Relaxed structures from a DFT study of Ir on Pb's site in PbS (Fm-3m)

They can include metastable forms and reference structures, such as a clean host or a free molecule. Learned potentials proposed many of the starting structures, and made any amorphous part.

A periodic cell (IrPb26S27, charge -3), relaxed in r2SCAN+rVV10:
54
Lattice="8.9129 0 -8.9129 0 8.9129 -8.9129 8.9129 8.9129 0" pbc="T T T"
Pb 11.824 8.924 -14.912
Pb 8.921 11.796 -14.885
S 11.886 11.894 -14.872
Pb 14.885 17.807 -14.875
S 14.835 14.823 -14.847
S 8.893 8.872 -14.7
S 11.976 8.944 -11.975
Pb 5.982 5.956 -11.859
S 8.967 6.014 -11.862
Pb 11.905 6.005 -11.897
S 6.042 8.915 -11.897
Pb 8.927 8.912 -11.889
Pb 6.013 11.89 -11.904
Pb 11.905 11.891 -11.918
S 14.892 11.909 -11.88
S 8.973 11.967 -11.938
S 11.937 14.873 -11.944
Pb 14.918 8.931 -11.829
Pb 8.961 14.895 -11.798
S 11.84 6.012 -8.978
S 5.883 5.891 -8.904
Pb 8.898 5.874 -8.904
S 2.846 8.896 -8.862
Pb 5.88 8.877 -8.929
Pb 11.88 8.918 -8.924
S 14.692 8.867 -8.893
Pb 14.878 11.794 -8.935
S 6 11.876 -8.905
Pb 8.906 11.862 -8.918
S 11.934 11.969 -8.949
S 8.853 14.699 -8.87
Pb 5.98 14.871 -8.912
Pb 11.798 14.896 -8.943
S 8.853 2.867 -8.834
S 8.717 8.746 -8.732
S 2.96 5.923 -5.998
Pb 0.007 5.957 -5.966
Pb 11.867 5.953 -5.964
S 11.894 8.898 -6.036
Pb 5.953 11.836 -5.97
S 8.908 11.884 -6.018
Pb 11.89 11.89 -6.028
S 5.934 2.985 -5.935
Pb 5.961 5.949 -5.946
S 8.895 5.889 -5.906
S 5.91 8.895 -5.921
Pb 8.925 8.885 -5.9
S 3.124 3.102 -3.106
S 5.982 5.937 -2.967
Pb 2.859 0.14 -2.853
Pb 0.089 2.857 -2.877
S 8.867 8.876 -2.898
Ir 0.856 0.899 -0.919
Pb 2.852 2.858 -0.116

A periodic cell (IrPb26S27, charge -3), relaxed in r2SCAN+rVV10:
54
Lattice="8.9129 0 -8.9129 0 8.9129 -8.9129 8.9129 8.9129 0" pbc="T T T"
Pb 8.941 6.023 -14.854
Pb 11.817 8.892 -14.897
S 11.829 11.888 -14.934
S 14.805 14.842 -14.873
Pb 8.934 11.861 -14.835
S 8.865 8.946 -14.696
S 11.982 14.712 -12.052
S 11.954 8.865 -11.978
S 8.914 5.839 -11.933
Pb 6.03 5.941 -11.851
S 6.027 8.916 -11.901
Pb 8.918 8.912 -11.87
S 8.931 11.805 -11.878
Pb 11.92 11.823 -11.867
S 14.867 11.887 -11.904
Pb 14.898 8.903 -11.813
Pb 5.998 11.88 -11.826
Pb 11.777 17.713 -11.78
Pb 8.975 2.907 -11.737
Pb 9.063 14.966 -11.729
Ir 9.872 17.02 -9.796
S 11.91 5.846 -8.989
S 11.803 11.812 -8.998
Pb 11.79 14.982 -8.98
Pb 11.819 2.917 -8.921
Pb 5.984 2.974 -8.872
S 8.82 3.129 -8.877
S 5.988 5.945 -8.931
Pb 8.91 5.958 -8.879
Pb 14.896 6.037 -8.901
Pb 5.905 8.942 -8.916
Pb 11.868 8.912 -8.922
S 14.688 8.951 -8.901
S 5.852 11.925 -8.931
S 8.831 15.037 -8.864
S 2.936 8.935 -8.847
Pb 8.918 11.966 -8.849
S 8.73 9.095 -8.723
S 11.87 8.911 -6.055
S 5.885 2.994 -5.957
S 2.919 5.918 -5.997
S 8.861 5.946 -5.993
Pb 11.915 5.935 -5.99
Pb 5.968 0.023 -5.946
Pb 5.983 5.99 -5.917
S 5.887 8.926 -5.922
Pb 8.928 8.942 -5.872
Pb 5.972 11.88 -5.91
S 8.858 11.927 -5.918
Pb 11.888 11.869 -5.939
S 2.987 2.942 -3.054
Pb 3.017 5.931 -2.973
S 5.923 5.918 -2.992
S 8.828 8.907 -2.865

A periodic cell (IrPb63S64, charge +3), relaxed in r2SCAN+rVV10:
128
Lattice="-11.8838 0 11.8838 0 11.8838 11.8838 -11.8838 11.8838 0" pbc="T T T"
Ir -0.001 0.002 -0.001
Pb -5.943 5.944 -0.001
S -11.881 11.888 2.44
Pb -2.93 0 2.931
Pb -0.003 2.929 2.932
S -2.958 2.969 2.949
Pb -11.889 8.955 2.936
Pb -8.946 11.886 2.938
Pb -5.936 2.978 2.981
S -5.944 5.941 2.969
Pb -2.981 5.944 2.98
Pb -8.9 5.954 2.984
S -8.913 8.917 2.97
Pb -5.948 8.906 2.983
Pb -5.942 0.002 5.942
Pb -8.903 2.979 5.947
S -5.944 2.973 5.939
Pb -2.986 2.981 5.931
Pb -11.884 5.944 5.941
S -8.915 5.941 5.94
Pb -5.942 5.948 5.941
S -2.969 5.942 5.943
Pb 0 5.943 5.941
S -11.879 8.934 5.922
Pb -8.901 8.906 5.935
S -5.94 8.919 5.944
S -14.832 11.885 5.936
S -8.93 11.884 5.937
Pb -5.942 11.885 5.942
S -11.885 14.837 5.92
Pb -2.979 8.909 5.95
Pb -11.878 11.885 6.052
S -8.935 2.97 8.926
Pb -5.953 2.981 8.898
S -11.883 5.923 8.928
Pb -8.905 5.945 8.902
S -5.94 5.942 8.915
Pb -2.986 5.958 8.898
S -14.855 8.916 8.914
Pb -11.886 8.881 8.878
S -8.926 8.919 8.928
Pb -5.934 8.909 8.904
S -2.967 8.93 8.919
S -17.831 11.885 8.935
Pb -14.89 11.887 8.877
S -11.884 11.882 8.881
Pb -8.883 11.884 8.883
S -5.937 11.886 8.93
S -14.86 14.863 8.909
Pb -11.89 14.892 8.872
S -8.929 14.852 8.924
S -11.883 17.842 8.926
Pb -8.954 0.001 8.952
S -11.885 2.429 11.883
Pb -8.951 2.93 11.88
S -14.839 5.921 11.884
S -8.929 5.926 11.881
Pb -5.943 5.943 11.883
Pb -11.885 6.052 11.883
S -17.847 8.934 11.889
Pb -14.889 8.881 11.882
S -11.883 8.891 11.885
Pb -8.873 8.879 11.887
S -5.921 8.934 11.883
Pb -20.831 8.954 11.878
Pb -2.935 8.955 11.888
S -21.329 11.888 11.887
Pb -17.717 11.885 11.889
S -14.886 11.882 11.883
Pb -11.883 11.885 11.884
S -8.882 11.888 11.884
Pb -6.05 11.886 11.878
S -2.442 11.881 11.878
S -17.848 14.837 11.883
S -5.922 14.836 11.879
Pb -2.939 14.817 11.886
Pb -14.896 14.892 11.878
S -11.886 14.879 11.882
Pb -8.88 14.89 11.886
Pb -11.885 17.719 11.883
S -14.841 17.843 11.884
S -8.931 17.849 11.882
S -11.884 21.341 11.883
S -11.887 5.928 14.839
S -14.839 8.918 14.842
S -17.831 11.884 14.838
S -5.938 11.885 14.833
S -20.803 14.84 14.847
S -14.844 14.851 14.838
S -11.886 17.847 14.837
S -14.834 20.8 14.841
Pb -11.88 8.879 14.895
S -8.909 8.907 14.858
Pb -14.884 11.884 14.886
S -11.884 11.888 14.886
Pb -8.877 11.883 14.891
Pb -17.837 14.861 14.862
Pb -11.882 14.89 14.889
S -8.914 14.853 14.852
Pb -20.784 17.81 14.868
S -17.829 17.829 14.852
Pb -14.864 17.827 14.863
Pb -17.814 20.789 14.869
Pb -11.89 11.885 17.717
S -11.885 8.933 17.845
S -14.838 11.886 17.831
S -8.935 11.885 17.83
S -11.889 14.837 17.844
Pb -20.79 14.861 17.814
S -17.828 14.852 17.823
Pb -14.866 14.863 17.833
S -20.8 17.829 17.823
Pb -17.827 17.823 17.824
S -14.854 17.829 17.826
Pb -20.783 20.789 17.837
S -17.824 20.798 17.827
Pb -14.864 20.793 17.819
Pb -11.88 8.957 20.834
Pb -14.821 11.886 20.83
Pb -11.882 14.816 20.829
Pb -17.818 14.863 20.784
S -14.856 14.854 20.797
Pb -20.79 17.828 20.786
S -17.825 17.829 20.797
Pb -14.869 17.815 20.783
S -20.811 20.801 20.817
Pb -17.833 20.793 20.786
S -11.89 11.882 21.324

A periodic cell (IrPb63S64, charge +2, atomic moments summing to 0.8 μB), relaxed in r2SCAN+rVV10:
128
Lattice="-11.8838 0 11.8838 0 11.8838 11.8838 -11.8838 11.8838 0" pbc="T T T"
Pb -2.93 2.935 0.005
Pb -5.939 5.943 0.004
Pb -8.95 8.95 0.001
S -11.876 11.885 2.447
Pb -11.883 8.952 2.935
Pb -14.805 11.885 2.928
Pb -8.949 11.883 2.937
Pb -11.884 14.814 2.933
Pb -5.934 2.978 2.979
S -2.957 2.967 2.956
S -5.94 5.942 2.973
Pb -2.974 5.94 2.98
Pb -8.901 5.954 2.984
S -8.914 8.92 2.97
Pb -5.947 8.907 2.981
Pb -8.905 2.978 5.949
S -5.941 2.971 5.943
Pb -2.977 2.978 5.935
Pb -11.88 5.944 5.945
S -8.912 5.942 5.945
Pb -5.94 5.946 5.944
S -2.966 5.943 5.946
S -11.878 8.934 5.929
Pb -8.904 8.908 5.937
S -5.939 8.919 5.945
Pb -17.823 11.885 5.945
S -14.83 11.885 5.936
S -8.928 11.883 5.941
Pb -5.94 11.885 5.944
S -11.881 14.836 5.928
Pb -11.88 17.826 5.945
Pb -2.974 8.911 5.952
Pb -11.875 11.884 6.056
S -8.927 2.968 8.927
Pb -5.949 2.979 8.907
S -11.881 5.93 8.936
Pb -8.905 5.941 8.909
S -5.939 5.943 8.918
Pb -2.977 5.958 8.907
S -14.852 8.914 8.917
Pb -11.883 8.88 8.882
S -8.918 8.917 8.926
Pb -5.931 8.911 8.91
S -2.962 8.929 8.923
S -17.831 11.885 8.937
Pb -14.889 11.886 8.878
S -11.884 11.885 8.885
Pb -8.879 11.885 8.884
S -5.936 11.887 8.932
S -14.854 14.861 8.915
Pb -11.883 14.893 8.877
S -8.92 14.853 8.924
S -11.879 17.839 8.934
Pb -8.958 0.001 8.961
Pb -11.88 2.933 8.954
S -11.882 2.438 11.886
Pb -8.953 2.931 11.883
S -14.833 5.928 11.887
S -8.929 5.929 11.886
Pb -11.882 6.039 11.887
S -17.842 8.934 11.89
Pb -14.886 8.879 11.885
S -11.881 8.883 11.887
Pb -8.872 8.877 11.889
S -5.921 8.934 11.886
Ir -23.765 11.886 11.885
S -21.323 11.884 11.893
Pb -17.713 11.884 11.893
S -14.883 11.885 11.884
Pb -11.881 11.884 11.888
S -8.88 11.885 11.888
Pb -6.049 11.885 11.88
S -2.441 11.885 11.879
S -17.842 14.835 11.887
S -5.922 14.836 11.883
Pb -14.89 14.893 11.884
S -11.883 14.885 11.885
Pb -8.876 14.891 11.887
Pb -11.881 17.729 11.888
Pb -17.823 17.826 11.888
S -14.833 17.841 11.888
S -8.93 17.841 11.887
Pb -14.811 20.838 11.891
S -11.883 21.334 11.884
S -11.883 5.931 14.839
S -14.843 8.916 14.849
S -17.828 11.883 14.84
S -5.933 11.885 14.835
S -14.845 14.852 14.847
S -11.882 17.84 14.839
S -14.835 20.803 14.845
Pb -11.88 8.876 14.896
S -8.909 8.909 14.858
Pb -14.884 11.885 14.889
S -11.88 11.885 14.887
Pb -8.873 11.884 14.895
S -20.801 14.842 14.85
Pb -17.832 14.859 14.864
Pb -11.88 14.891 14.891
S -8.912 14.854 14.855
Pb -20.786 17.811 14.868
S -17.824 17.826 14.856
Pb -14.857 17.829 14.865
Pb -17.813 20.79 14.867
Pb -11.888 11.885 17.718
S -11.882 8.934 17.844
S -14.836 11.887 17.832
S -8.933 11.884 17.836
S -11.885 14.835 17.843
Pb -20.789 14.859 17.82
S -17.824 14.851 17.827
Pb -14.86 14.862 17.836
S -20.796 17.826 17.828
Pb -17.823 17.824 17.829
S -14.851 17.828 17.83
Pb -20.785 20.79 17.838
S -17.821 20.798 17.831
Pb -14.857 20.793 17.822
Pb -14.814 11.887 20.837
S -14.849 14.85 20.804
Pb -17.816 14.862 20.791
Pb -20.788 17.83 20.794
S -17.822 17.828 20.801
Pb -14.861 17.815 20.791
Pb -23.762 20.84 20.84
S -20.806 20.803 20.817
Pb -17.83 20.793 20.794
S -11.888 11.885 21.321

A periodic cell (IrPb63S64, charge +1), relaxed in r2SCAN+rVV10:
128
Lattice="-11.8838 0 11.8838 0 11.8838 11.8838 -11.8838 11.8838 0" pbc="T T T"
Ir -11.882 11.883 0.001
S -11.883 11.886 2.454
Pb -2.923 0.002 2.926
Pb -11.881 8.963 2.926
Pb -8.96 11.885 2.923
Pb -5.932 2.975 2.974
S -2.961 2.966 2.965
S -5.937 5.944 2.966
Pb -2.97 5.937 2.975
Pb -8.907 5.951 2.976
S -8.916 8.921 2.967
Pb -5.944 8.913 2.975
Pb -5.939 0.002 5.944
S -5.94 2.967 5.943
Pb -2.971 2.975 5.935
Pb -11.881 5.945 5.945
S -8.917 5.944 5.946
Pb -5.939 5.944 5.944
S -2.962 5.944 5.942
S -11.882 8.934 5.939
Pb -8.908 8.913 5.939
S -5.939 8.922 5.944
Pb -2.97 8.913 5.949
S -14.835 11.886 5.936
S -8.93 11.886 5.94
S -11.882 14.838 5.94
Pb -8.908 2.975 5.951
Pb -11.882 11.886 6.041
S -8.918 2.966 8.921
Pb -5.948 2.976 8.912
S -11.883 5.94 8.934
Pb -8.909 5.937 8.913
S -5.941 5.944 8.921
Pb -2.972 5.951 8.912
S -14.853 8.917 8.914
Pb -11.883 8.879 8.879
S -8.912 8.915 8.917
Pb -5.934 8.913 8.913
S -2.963 8.922 8.92
S -17.831 11.886 8.932
Pb -14.89 11.886 8.876
S -11.885 11.886 8.876
Pb -8.875 11.887 8.879
S -5.938 11.886 8.933
S -14.854 14.857 8.913
Pb -11.883 14.893 8.879
S -8.913 14.858 8.916
S -11.883 17.832 8.934
Pb -8.957 0.002 8.961
Pb -11.882 2.927 8.961
S -11.882 2.453 11.885
Pb -14.806 2.927 11.885
Pb -8.958 2.926 11.885
Pb -17.822 5.945 11.886
S -14.833 5.939 11.885
S -8.93 5.939 11.887
Pb -5.94 5.945 11.886
Pb -11.881 6.04 11.886
S -17.828 8.934 11.885
Pb -14.888 8.879 11.885
S -11.882 8.876 11.885
Pb -8.874 8.879 11.887
S -5.936 8.934 11.886
Pb -20.84 8.963 11.886
Pb -2.921 8.963 11.885
S -21.312 11.886 11.884
Pb -17.726 11.887 11.885
S -14.89 11.886 11.882
Pb -11.881 11.889 11.887
S -8.873 11.886 11.888
Pb -6.037 11.887 11.886
S -2.452 11.887 11.886
S -17.828 14.838 11.885
S -5.936 14.838 11.885
Pb -14.888 14.894 11.884
S -11.882 14.898 11.885
Pb -8.875 14.894 11.886
Pb -11.881 17.733 11.886
S -14.833 17.833 11.884
S -8.929 17.833 11.887
S -11.881 21.313 11.885
Pb -11.882 2.926 14.809
S -11.88 5.94 14.837
S -17.826 11.886 14.837
S -5.933 11.886 14.838
S -11.88 17.833 14.837
S -14.844 20.806 14.849
S -14.85 8.915 14.855
Pb -11.88 8.879 14.893
S -8.909 8.916 14.858
Pb -14.888 11.887 14.892
S -11.879 11.886 14.894
Pb -8.873 11.886 14.894
S -20.8 14.849 14.851
Pb -17.828 14.859 14.858
S -14.851 14.858 14.854
Pb -11.881 14.894 14.892
S -8.909 14.856 14.857
Pb -20.791 17.821 14.86
S -17.821 17.828 14.85
Pb -14.854 17.835 14.858
Pb -17.815 20.797 14.859
Pb -11.881 11.887 17.731
Pb -11.881 5.944 17.827
S -11.881 8.934 17.831
Pb -17.824 11.886 17.827
S -14.834 11.886 17.83
S -8.929 11.886 17.834
S -11.881 14.838 17.831
Pb -20.793 14.859 17.822
S -17.823 14.851 17.827
Pb -14.855 14.86 17.832
S -20.801 17.828 17.83
Pb -17.823 17.829 17.828
S -14.845 17.828 17.826
Pb -20.792 20.797 17.835
S -17.823 20.806 17.828
Pb -14.854 20.797 17.82
Pb -11.882 8.963 20.846
Pb -14.803 11.886 20.847
Pb -17.819 14.86 20.796
S -14.847 14.85 20.803
Pb -20.792 17.835 20.797
S -17.825 17.828 20.805
Pb -14.855 17.822 20.796
S -20.801 20.806 20.806
Pb -17.831 20.797 20.797
S -11.881 11.886 21.314

A periodic cell (IrPb63S64, charge -1), relaxed in r2SCAN+rVV10:
128
Lattice="-11.8838 0 11.8838 0 11.8838 11.8838 -11.8838 11.8838 0" pbc="T T T"
Pb -2.93 2.945 0.016
Pb -5.943 5.944 0.001
Pb -11.862 9.025 2.911
S -8.944 8.958 2.933
Pb -11.886 14.818 2.942
Pb -2.938 0.016 2.952
Pb -5.949 2.984 2.987
S -2.984 2.985 2.979
S -5.957 5.956 2.973
Pb -2.986 5.952 2.973
S -11.893 11.9 3.108
Pb -8.981 11.914 3.087
Pb -5.951 0.003 5.949
S -5.955 2.977 5.948
S -8.925 5.937 5.934
Pb -5.95 5.942 5.942
S -2.984 5.948 5.941
Pb -0.011 5.928 5.922
Pb -14.841 8.919 5.931
S -11.893 8.927 5.88
Pb -8.924 8.912 5.932
S -5.951 8.917 5.922
S -14.886 11.89 5.94
Pb -11.901 11.885 5.93
S -11.897 14.886 5.936
Pb -8.926 2.957 5.975
Pb -2.985 2.974 5.954
S -8.92 11.886 6.007
Pb -5.927 11.886 5.962
Pb -8.914 14.857 5.965
Pb -14.843 5.929 8.919
S -11.891 5.878 8.923
Pb -8.925 5.924 8.912
S -5.952 5.933 8.914
S -14.835 8.912 8.901
Pb -11.88 8.915 8.913
S -8.926 8.886 8.882
Pb -5.948 8.912 8.913
S -2.988 8.901 8.893
Pb -0.002 8.883 8.882
Pb -14.869 11.882 8.925
S -5.919 11.871 8.937
Pb -17.855 14.834 8.942
Pb -11.893 14.849 8.915
S -8.923 14.83 8.925
Pb -5.929 14.838 8.929
S -14.877 14.854 8.919
Pb -14.871 17.819 8.927
S -11.892 17.789 8.929
Pb -8.902 17.786 8.902
Pb -11.864 2.907 9.042
S -8.945 2.937 8.958
S -17.812 11.867 8.95
S -11.878 11.865 9.035
Pb -8.913 11.876 8.956
Pb -2.951 11.864 9.035
S -11.917 21.223 11.742
S -11.888 3.11 11.89
Pb -8.976 3.081 11.922
S -14.883 5.942 11.885
Pb -11.901 5.926 11.879
S -8.931 5.994 11.886
Pb -5.924 5.96 11.884
S -17.82 8.945 11.857
Pb -14.858 8.925 11.881
S -5.935 8.933 11.865
S -11.884 9.02 11.857
Pb -8.906 8.951 11.877
Pb -2.949 9.029 11.864
Pb -17.743 11.882 11.886
S -14.851 11.893 11.887
Pb -11.872 11.878 11.877
S -8.983 11.877 11.894
Pb -5.931 11.896 11.897
S -3.097 11.891 11.897
S -17.833 14.893 11.887
Pb -14.874 14.887 11.898
Pb -8.904 14.857 11.899
S -5.939 14.891 11.891
S -11.894 15.028 11.879
S -14.868 17.834 11.882
Pb -11.869 17.812 11.865
S -8.94 17.757 11.868
S -20.684 12.122 12.126
Pb -17.853 8.94 14.833
S -14.879 8.922 14.845
S -8.925 8.931 14.815
Pb -5.93 8.924 14.84
Pb -14.848 17.849 14.846
Pb -8.932 17.85 14.844
S -14.865 20.82 14.85
S -11.898 5.951 14.875
Pb -8.916 5.961 14.862
Pb -11.894 8.916 14.852
S -17.828 11.895 14.898
Pb -14.877 11.897 14.889
Pb -8.907 11.897 14.869
S -5.936 11.897 14.893
S -20.821 14.897 14.889
Pb -17.836 14.853 14.857
S -14.873 14.877 14.87
Pb -11.887 14.893 14.896
S -8.926 14.885 14.88
S -17.834 17.837 14.858
S -11.892 17.84 14.867
S -11.887 11.899 15.044
Pb -14.867 8.928 17.818
S -11.893 8.931 17.786
Pb -8.9 8.903 17.787
S -14.872 11.888 17.832
Pb -11.872 11.867 17.817
S -8.934 11.87 17.766
Pb -14.849 14.847 17.848
S -17.831 14.863 17.828
S -11.891 14.876 17.827
S -20.804 17.816 17.815
Pb -17.813 17.82 17.819
S -14.862 17.831 17.823
Pb -11.887 17.822 17.819
S -17.825 20.802 17.8
S -20.735 20.709 20.7
S -14.863 14.862 20.815
S -17.826 17.809 20.798
Pb -17.801 20.781 20.783
Pb -20.871 23.642 20.848
S -11.908 11.738 21.279
Ir -22.536 23.121 23.169
Pb -20.85 20.817 23.661

A periodic cell (IrPb63S64, charge -3), relaxed in r2SCAN+rVV10:
128
Lattice="-11.8838 0 11.8838 0 11.8838 11.8838 -11.8838 11.8838 0" pbc="T T T"
Pb -11.828 8.986 2.948
Pb -8.978 11.833 2.945
Pb -14.788 11.882 2.926
Pb -11.873 14.795 2.926
Pb -5.939 2.959 2.981
S -2.972 2.978 2.974
S -5.939 5.941 2.968
S -8.869 8.867 2.98
S -11.893 11.894 3.031
Pb -11.872 5.945 5.943
S -8.91 5.921 5.929
Pb -14.815 8.933 5.937
Pb -8.895 8.902 5.943
S -5.918 8.913 5.926
S -14.869 11.896 5.933
Pb -11.879 11.886 5.912
S -8.91 11.873 5.95
Pb -5.939 11.88 5.941
Pb -8.925 14.822 5.934
S -11.889 14.873 5.931
S -5.943 2.975 5.951
Pb -5.93 5.938 5.958
S -2.971 5.95 5.952
S -11.871 8.912 5.952
Pb -17.852 11.878 5.973
Pb -14.84 14.85 5.956
S -8.935 2.983 8.927
Pb -14.839 5.947 8.922
S -11.881 5.935 8.91
Pb -8.915 5.92 8.923
S -5.932 5.934 8.909
Pb -17.756 8.927 8.897
S -14.822 8.917 8.908
Pb -11.849 8.932 8.922
S -8.904 8.906 8.875
Pb -5.914 8.923 8.925
S -2.98 8.937 8.925
S -17.789 11.871 8.92
Pb -14.85 11.892 8.916
S -11.869 11.871 8.915
Pb -8.926 11.857 8.918
S -5.933 11.886 8.91
Pb -17.859 14.822 8.94
S -8.914 14.826 8.908
Pb -5.937 14.847 8.92
S -14.872 14.876 8.911
Pb -11.884 14.858 8.915
S -11.867 17.793 8.92
Pb -8.92 17.764 8.894
Pb -14.814 17.868 8.943
Pb -11.875 2.956 8.966
Pb -2.948 11.885 8.968
Pb -14.794 2.92 11.891
Pb -9.006 3.003 11.882
S -11.9 3.059 11.88
Pb -17.801 5.927 11.886
S -14.918 5.942 11.891
Pb -11.878 5.922 11.892
Pb -5.943 5.949 11.881
S -8.951 5.987 11.872
Pb -20.562 8.681 11.885
Pb -14.787 8.933 11.893
S -11.848 8.947 11.864
Pb -8.923 8.928 11.871
S -17.642 9.024 11.866
S -5.985 8.951 11.871
Pb -2.998 9.015 11.885
Pb -17.788 11.889 11.876
S -14.847 11.911 11.878
Pb -11.861 11.867 11.87
S -8.944 11.854 11.866
Pb -5.915 11.887 11.891
S -3.054 11.906 11.882
Pb -8.925 14.793 11.889
S -17.835 14.915 11.89
Pb -14.862 14.869 11.885
S -11.907 14.854 11.878
S -5.939 14.922 11.89
S -9.023 17.644 11.869
S -14.913 17.838 11.892
Pb -11.886 17.794 11.88
S -20.754 12.08 11.996
S -12.077 20.759 12.001
Pb -8.921 5.937 14.845
S -8.891 8.893 14.803
Pb -5.93 8.928 14.848
S -11.893 11.896 14.799
Pb -17.838 14.843 14.846
Pb -14.837 17.846 14.849
Pb -14.835 5.946 14.868
S -11.886 5.939 14.867
Pb -17.786 8.926 14.869
S -14.835 8.915 14.875
Pb -11.858 8.92 14.873
S -17.824 11.889 14.87
Pb -14.838 11.889 14.856
Pb -8.911 11.867 14.871
S -5.939 11.889 14.868
S -20.797 14.847 14.874
Pb -11.88 14.847 14.856
S -8.91 14.837 14.872
S -14.861 14.867 14.864
S -17.828 17.83 14.858
S -11.886 17.825 14.869
Pb -8.919 17.79 14.869
S -14.843 20.802 14.873
S -11.861 8.921 17.784
Pb -8.902 8.909 17.808
S -14.875 11.892 17.815
Pb -11.865 11.874 17.82
S -8.918 11.861 17.784
Pb -14.838 14.847 17.835
S -17.822 14.864 17.825
S -11.886 14.878 17.814
S -20.796 17.797 17.803
Pb -17.816 17.823 17.828
S -14.86 17.828 17.826
S -17.795 20.8 17.801
Pb -14.782 8.935 17.878
Pb -8.926 14.791 17.873
Pb -23.754 17.858 17.861
S -11.949 11.955 20.629
S -20.673 20.677 20.639
S -14.868 14.874 20.799
S -17.809 17.811 20.797
Pb -23.552 21.032 21.097
Pb -21.025 23.558 21.093
Ir -22.405 22.408 23.465

A periodic cell (IrPb63S64, charge -2, atomic moments summing to 0.7 μB), relaxed in r2SCAN+rVV10:
128
Lattice="-11.8838 0 11.8838 0 11.8838 11.8838 -11.8838 11.8838 0" pbc="T T T"
Pb -2.916 2.939 0.024
S -8.92 8.947 2.95
Pb -11.858 9.022 2.902
Pb -14.801 11.901 2.942
Pb -11.875 14.823 2.947
Pb -5.94 2.983 2.983
S -2.966 2.991 2.989
Pb -8.917 5.971 2.954
S -5.939 5.961 2.979
Pb -8.97 11.899 3.015
S -11.894 11.914 3.103
Pb -11.869 5.949 5.949
S -8.905 5.939 5.937
Pb -14.822 8.931 5.937
S -11.872 8.929 5.912
Pb -8.912 8.925 5.932
S -5.928 8.921 5.932
Pb -11.881 11.891 5.929
Pb -8.916 2.953 5.977
S -5.936 2.982 5.958
Pb -5.935 5.951 5.95
S -2.962 5.954 5.954
Pb -17.826 11.888 5.958
S -14.864 11.897 5.952
S -8.905 11.889 5.986
Pb -5.929 11.889 5.962
Pb -14.846 14.862 5.962
S -11.879 14.887 5.958
Pb -8.905 14.852 5.958
S -8.918 2.953 8.95
Pb -14.822 5.935 8.932
S -11.87 5.918 8.93
Pb -8.91 5.926 8.925
S -5.926 5.936 8.921
Pb -17.784 8.909 8.909
S -14.817 8.918 8.913
Pb -11.859 8.921 8.923
S -8.901 8.89 8.885
Pb -5.923 8.922 8.926
S -2.963 8.916 8.917
Pb -14.849 11.891 8.929
Pb -8.901 11.875 8.944
S -5.929 11.878 8.938
Pb -17.84 14.835 8.948
S -8.9 14.831 8.925
Pb -5.919 14.841 8.936
S -14.854 14.872 8.928
Pb -11.875 14.866 8.933
Pb -14.835 17.843 8.936
S -11.864 17.816 8.935
Pb -8.888 17.793 8.91
Pb -11.854 2.894 9.038
S -17.784 11.871 8.952
S -11.869 11.888 9.018
Pb -2.919 11.872 9.024
S -11.936 21.089 11.823
Pb -8.968 3.024 11.907
S -11.888 3.102 11.91
S -14.864 5.948 11.898
Pb -11.878 5.93 11.892
Pb -17.822 5.954 11.888
S -8.906 5.985 11.888
Pb -5.927 5.963 11.889
Pb -14.844 8.929 11.889
Pb -8.896 8.94 11.877
S -5.931 8.936 11.875
S -17.784 8.951 11.867
S -11.866 9.011 11.878
Pb -2.925 9.018 11.88
Pb -17.758 11.886 11.887
S -14.844 11.902 11.902
Pb -11.854 11.885 11.884
S -8.958 11.867 11.874
Pb -5.908 11.896 11.898
S -3.069 11.899 11.905
S -17.817 14.902 11.901
Pb -14.852 14.893 11.904
Pb -8.9 14.865 11.9
S -5.926 14.896 11.9
S -11.884 14.995 11.9
S -8.918 17.739 11.874
S -14.854 17.844 11.896
Pb -11.857 17.855 11.876
S -20.685 12.082 12.069
Pb -17.843 8.945 14.834
S -8.897 8.925 14.823
Pb -5.918 8.934 14.841
Pb -14.847 5.96 14.861
S -11.881 5.961 14.885
Pb -8.905 5.956 14.852
S -14.855 8.931 14.866
Pb -11.873 8.928 14.866
S -17.819 11.903 14.9
Pb -14.852 11.905 14.893
Pb -8.898 11.899 14.87
S -5.931 11.903 14.895
S -20.792 14.889 14.89
Pb -17.825 14.858 14.859
S -14.851 14.882 14.88
Pb -11.874 14.892 14.896
S -8.908 14.889 14.886
S -17.816 17.843 14.867
Pb -14.83 17.853 14.855
S -11.877 17.852 14.875
S -14.842 20.816 14.865
S -11.889 11.914 15.011
S -8.916 11.872 17.747
Pb -14.836 8.935 17.846
S -11.864 8.933 17.813
Pb -8.886 8.908 17.794
S -14.854 11.895 17.844
S -17.815 14.868 17.838
S -11.878 14.879 17.846
Pb -23.755 17.829 17.829
S -20.783 17.815 17.816
Pb -17.804 17.825 17.827
S -14.844 17.837 17.834
S -17.802 20.804 17.808
Pb -11.859 11.877 17.859
Pb -14.832 14.855 17.856
S -20.7 20.697 20.689
S -14.842 14.868 20.82
S -17.803 17.814 20.804
Pb -23.698 20.836 20.847
Pb -20.875 23.652 20.881
S -11.923 11.817 21.123
Ir -22.557 23.052 23.088
Pb -20.867 20.861 23.666
